According to PBEsol, Ga₃Al₂InSb₆ (space group Cm) (-1.6% uniaxial strain along [100]) has a volume per atom of 23 Å³ per atom.
According to PBEsol, Ge₂ZrHfO₆ (space group Pmm2) has a volume per atom of 14 Å³ per atom.
According to PBEsol, Th₂Sn (space group I4/mcm) has a volume per atom of 30 Å³ per atom.
At the PBE level, B2 nickel monoaluminide shows a volume per atom of 12 Å³ per atom. Experimentally, it has a volume of 11.96 Å³/atom (diffraction).
According to CHGNet 0.3.0 (machine-learned potential), Al5GaAs4Sb2 (space group P1) (-1% biaxial strain in the (100) plane) has a volume per atom of 25 Å³ per atom.
According to LDA, GeSnSSe (space group P4/mmm) has a volume per atom of 22 Å³ per atom.
At the AM05 level, wurtzite InSb (space group P63mc) (+1% biaxial strain in the (0001) plane) shows a volume per atom of 36 Å³ per atom. Experiment gives unstrained InSb (F-43m) a volume of 33.98 Å³/atom (diffraction).
According to PBE+D3, LiNaClBr (space group R3m) (-1.5% biaxial strain in the (0001) plane) has a volume per atom of 21 Å³ per atom.